Calculated properties

formula; symmetry; case; functional; remark; volume [Å^3/atom]; experimental value
ZnCd2S2Te; P3m1, No. 156; -; PET-OMAD-S (machine-learned potential); -; 25.7; -
GaAlMg3Se6; R3m, No. 160; +1.5% [1-100] uniaxial strain; r2SCAN+D3(BJ); -; 24.2; -
Al2GaP2As; P3m1, No. 156; -1% [11-20] uniaxial strain; r2SCAN; -; 21.1; -
InGaAl2P4; Cm; -1.5% biaxial strain in the (001) plane; GFN1-xTB (tight binding); -; 22.4; -
Ba3SiO5; P-43m, No. 215; -; rigid-ion Morse (force field); -; 19.0; Ba3SiO5 (I4/mcm): volume 16.62 Å³/atom (diffraction)
RuLaBa2O6; R-3, No. 148; (0001) biaxial strain, ε = +0.75%; HISS; not the ground state; 15.5; unstrained RuLaBa2O6 (P-1): volume 15.59 Å³/atom (diffraction)
GaScN2; P4/nmm, No. 129; -; MACE-MPA-0+D3(BJ) (machine-learned potential); -; 10.5; -
PbVO2; R-3m, No. 166; +1% [11-20] uniaxial strain; HSE06; -; 14.3; -